First-principles data

Hf3Ir5B2 [P4/mbm] by r²SCAN → mean atomic volume 14 Å^3/atom; vs measured: volume = 14.25 Å³/atom (diffraction)
ScAg6Zn5 [Cmmm, No. 65] by r²SCAN → mean atomic volume 16 Å^3/atom
Lu6WO12 [R-3, No. 148] by r²SCAN → bulk modulus K 165 GPa
RbK(NO3)2 [C2/c] by HSE06 → calculated electronic band gap 5.2 eV
FePt6Au [P4/mmm, No. 123] by r²SCAN → Fermi-level density of states g(E_F) in the presence of SOC 0.81 per eV per atom
MgNi5Ga2 [I4/mmm] by r²SCAN → Ni 3d orbital occupancy per atom 9.0, Ni 3d-band center vs. E_F (occupied states) -1.89 eV, Ga 4s orbital occupancy per atom 1.2, Ga 4s-band center vs. E_F (occupied states) -7.66 eV, Ga 4p orbital occupancy per atom 2.6, Ga 4p-band center vs. E_F (occupied states) -4.45 eV
MgRh6Ge4 [P-6m2] by r²SCAN → interband part of Im ε(ω) at a photon energy of 3 eV 13, interband part of Im ε(ω) at a photon energy of 5 eV 9.6
ordered TiSe1.5S0.5 [P-3m1, No. 164] by r2SCAN+rVV10 → modulus of rigidity 25.5 GPa, Young's modulus E 62.2 GPa, negative ratio of transverse to axial strain 0.22, mass density 4.72 g/cm^3, B 30.9 GPa, universal anisotropy factor A_U 2.9